First-principles data

Compound; Symmetry; System; Theory; Remark; Result; lab value
wurtzite InSb; -; -; PET-MAD-S 1.6 (machine-learned potential); -; volume 35.0 Å³ per atom; InSb (F-43m): volume 33.98 Å³/atom (diffraction)
C12H16NiO2S8; P-1; at 4 GPa; DFT-LDA; -; hole mass (harmonic mean over directions) 1.273 m_e; -
CaI2PbSe2Tl2; R3m; -; mTASK; -; calculated band gap 2.56 eV; -
NdCuSn3; I4mm; -; DFT (r2SCAN); not the ground state; net moment 0.72 μB per atom; -
tetragonal BaO3Ti; -; -2.4% uniaxial strain along [110]; DFT (PBEsol); doubtful; static permittivity 178.2; unstrained BaO3Ti (P4mm): static permittivity 1200 (at 3 GHz)
AgAuC4P4; P2/c; -; DFT (PBEsol); -; energy of formation 1.29 eV per atom; -
intermetallic U2NiZnSn2; P-6m2; -; DFT (r2SCAN); -; "density of states within about 0.2 eV of the Fermi level 0.818 states/eV per atom; spin polarisation near the Fermi level 38.33 %; largest spin moment on one atom 2.839 μB"; -
Co4SSe2Te; C222; -; PET-OMat-S (machine-learned potential); without LO-TO splitting; top optical phonon 484 cm⁻¹; -
theta-Al2Cu; I4/mcm; -; DFT (r2SCAN); -; volume 14.4 Å³ per atom; volume 14.96 Å³/atom (diffraction)
intermetallic PdZn2; C2/m; on the lattice of PdAu2; DFT (r2SCAN); -; "mean distance to the nearest neighbour 2.707 Å; mean distance from the Zn site to its 12 nearest neighbours 2.874 Å"; -
ordered IrRh2Al1.5Ga1.5; Pmmm; +2.4% uniaxial strain along [100]; hybrid DFT (HSE06); -; "energy relative to the unstrained cell 5.710 meV/atom; uniaxial stress, positive in tension 4.232 GPa"; -
strontium chromium oxide SrCrO2; P4/mmm; -; DFT (PBEsol); not the ground state; bulk modulus 120 GPa; -
BeMg7S6Se2; P3m1; -; PET-MAD-S 1.6 (machine-learned potential); -; bulk modulus 57 GPa; -
C4H16B5NO11; P1; +0.75% biaxial strain in the (001) plane; PBEsol+D3; -; mean electron mass 0.73 electron masses; -
Hf3ZrRu4; Fmmm; -; hybrid DFT (HSE06); -; calculated band gap 0.00 eV; -
C12O12Ru4S4; I-43m; at 3 GPa; optB88-vdW; -; calculated band gap 2.49 eV; -
AgGaGeSe4; I-4; -; DFT (PBEsol); -; energy of formation -0.35 eV per atom; -
intermetallic Mg3HfTi2Ag6; Cmmm; -; MACE-MPA-0 (machine-learned potential); -; bulk modulus 81 GPa; -
Ag2InSbSe4; C2; -; hybrid DFT (HSE06); -; "lattice constant a 8.778 Å; lattice constant b 12.34 Å; lattice constant c 6.208 Å; density 5.361 g/cm³; mean distance to the nearest neighbour 2.646 Å"; -
intermetallic UNi4Zn; F-43m; +2.4% biaxial strain in the (001) plane; r²SCAN+SOC; -; volume 13.3 Å³ per atom; -
lutetium selenide Lu6Se5; C2/m; -; DFT (PBEsol); -; "density of states within about 0.4 eV of the Fermi level 0.516 states/eV per atom; shear modulus (Hill average) 37.03 GPa; Young's modulus (Hill average) 96.80 GPa; Poisson's ratio (Hill average) 0.307; longitudinal speed of sound in a polycrystal 3.701 km/s; transverse speed of sound in a polycrystal 1.953 km/s"; -
intermetallic Ca3Y; Cmmm; -; DFT (r2SCAN); -; longest distance from Ca to its first shell of neighbours 4.448 Å; -
C8H10; Pbca; -3% biaxial strain in the (100) plane; HSE06+D3; -; "lattice constant b 16.06 Å; density 1.066 g/cm³; mean distance to the nearest neighbour 1.100 Å; shortest distance from C to its first shell of neighbours 1.066 Å; longest distance from C to its first shell of neighbours 1.202 Å"; C8H10 (Pbca): a = 5.953, b = 16.743, c = 7.059 Å (150 K, diffraction, on the paper's own axes)
BiCsSSe; R3m; +1.6% biaxial strain in the (0001) plane, other dimensions held; r²SCAN+SOC; -; mean electron mass 0.25 electron masses; -